Calculations on niobium arsenide [P63/mmc] with r2SCAN yield a density of states within about 0.2 eV of the Fermi level of 0.494 states/eV per atom, a mean Fermi velocity of 2.643 10⁵ m/s, a shear modulus (Hill average) of 61.62 GPa, a Young's modulus (Hill average) of 163.4 GPa, an elastic constant C11 of 202.8 GPa and an elastic constant C12 of 109.6 GPa.
With LDA, we obtain for TiNi2Sn [Fm-3m] a density of states within about 0.2 eV of the Fermi level of 0.628 states/eV per atom and a mean Fermi velocity of 3.133 10⁵ m/s.
Calculations on Lu [P63/mmc] (at 1 GPa) with PBE+D3 yield a density of states within about 0.2 eV of the Fermi level of 1.562 states/eV per atom and a mean Fermi velocity of 3.370 10⁵ m/s.
With PBEsol, we obtain for W4Al2CN [P-3m1] a density of states within about 0.2 eV of the Fermi level of 0.752 states/eV per atom.
Calculations on B2 RuAl [Pm-3m] with WC yield a density of states within about 0.2 eV of the Fermi level of 0.773 states/eV per atom, a mean Fermi velocity of 5.691 10⁵ m/s, a Drude plasma energy (mean over directions) of 7.850 eV and a resistivity times mean free path, ρλ (mean over directions) of 5.557 10⁻¹⁶ Ω m².
With LDA, we obtain for Ti2NbCN2 [I4mm] a density of states within about 0.2 eV of the Fermi level of 0.311 states/eV per atom.
In experiments on Mo (Im-3m), the product of resistivity and mean free path is 7.7 10⁻¹⁶ Ω m² (film, 295 K, by Fuchs' model, Fuchs-Sondheimer fit of resistivity against thickness). In experiments on unstrained Mo (Im-3m), the plasma energy is 7.46 eV (Drude fit by eye to infrared optical constants), the plasma energy is 7.2 eV (295 K, Drude fit) and the plasma energy is 5.78 eV (from infrared Drude fit, optical). With PBE, we obtain for bcc molybdenum (uniaxially strained by +1% along [111]) a density of states within about 0.2 eV of the Fermi level of 0.616 states/eV per atom, a mean Fermi velocity of 8.072 10⁵ m/s, a Drude plasma energy (mean over directions) of 8.774 eV, a Drude plasma energy (in the basal plane) of 8.756 eV, a Drude plasma energy (along c) of 8.810 eV and a resistivity times mean free path, ρλ (mean over directions) of 5.925 10⁻¹⁶ Ω m².
Calculations on B1 hafnium nitride (under 6 GPa) with LDA yield a density of states within about 0.2 eV of the Fermi level of 0.287 states/eV per atom and a mean Fermi velocity of 11.43 10⁵ m/s.